Computed values

formula	space group	system	observed	method	result
CdMn2SnCl8	P2/m	119Sn Mössbauer spectrum	-	r²SCAN+rVV10	Sn Mössbauer shift δ (w.r.t. CaSnO3 or SnO2) 4.40 mm/s; nuclear quadrupole splitting of Sn 0.16 mm/s; zz component of the Sn electric-field-gradient tensor in its principal axis system -1.96 ×10²¹ V/m²; ηQ(Sn) 0.25
Ga3AlO6	P-1	-	Al0.5Ga1.5O3 (alloy, monoclinic beta, C2/m): band gap 5.15 eV (film, XPS energy loss onset)	HSE06 hybrid DFT	calculated minimum direct energy gap 4.66 eV; calculated Eg^SOC 4.63 eV